DFT results

Compound, Space group, Method, Volume [Å³ per atom], expt.
stannite SnHgCu2Se4, I-42m, PET-OMat-S (machine-learned potential), 25.5, volume = 24.25 Å³/atom (diffraction)
Hf4GaGeC2, P-6m2, MACE-MPA-0 (machine-learned potential), 16.2, -